{"compound": "AuLuGe", "space_group": "#216", "system": "NM calculation", "method": "r²SCAN", "volume [Å³ per atom]": 22, "observed": "AuLuGe (P63mc): volume = 19.68 Å³/atom (diffraction)"}
{"compound": "stannite HgCu2SiTe4", "method": "r²SCAN+rVV10", "volume [Å³ per atom]": 28}